Simulation summary

Formula, Space group, System, Functional, Remark, Result, expt.
rhombohedral Ga3V2As3, #155, -, PBEsol, -, average volume per atom 16.0 Å^3/atom, -
monoclinic LaLuO3, #11, (001)-plane biaxial strain: +2%, PBEsol, -, theoretical electronic band gap 4.01 eV, "LaLuO3 (Pnma): optical gap 5.6 eV (at an unstated temperature, on a single crystal)"
W2S3Se, -, sheet, HSE06, -, theoretical minimum direct energy gap 2.456 eV, -
rhombohedral Bi8Te9, #166, (0001)-plane biaxial strain: -1%, GFN1-xTB (tight binding), -, average volume per atom 30.7 Å^3/atom, unstrained Bi8Te9 (R-3m): volume 34.02 Å³/atom (diffraction)
NbSeI2, -, atomically thin sheet, r2SCAN, -, CBM depth below vacuum 4.57 eV, -
rhombohedral MgSnP2, #160, -, PET-MAD-S 1.6 (machine-learned potential), -, heat of formation -0.34 eV/atom, -
HfSnS4, P-4m2, -, PBE+SOC, doubtful, DOS within ~0.2 eV of E_F 0.095 states/eV per atom, -
monoclinic AlGaAs2, #8, -, GFN1-xTB (tight binding), -, average volume per atom 22.8 Å^3/atom, -
MoTe2, -, atomically thin sheet, PBEsol, -, CBM depth below vacuum 3.71 eV, -
SnMoTeO8, P3m1, -, HSE06@PBE, -, theoretical minimum direct energy gap 3.205 eV, -
TiBr3, -, "atomically thin sheet, +0.75% in-plane biaxial strain", PBEsol, -, E_vac − E_F 4.89 eV, -
wurtzite SiGe, #186, -, vdW-DF-C09, -, min. optical phonon freq. at Γ (imag. as negative) 63.12 cm⁻¹, -
Si4GeC2Sn, Pm, Pm order with 57% unlike pairs, LDA, doubtful: it includes the strain energy of another functional's geometry, energy measured from that of the Pm ordering with an unlike-pair fraction of 71% 51.09 meV per atom, -
tetragonal NbP, #109, "ε_[110] = -3%, uniaxial", r2SCAN, -, average volume per atom 15.7 Å^3/atom, -
hexagonal FeSe, #194, -, PBE, without LO-TO splitting, maximum zone-center phonon frequency (no LO-TO splitting) 179 cm⁻¹, -
monoclinic SiO2, #5, (001)-plane biaxial strain: -1.5%, PBE, -, theoretical electronic band gap 5.72 eV, unstrained SiO2 (amorphous): band gap 8.9 eV (approximate)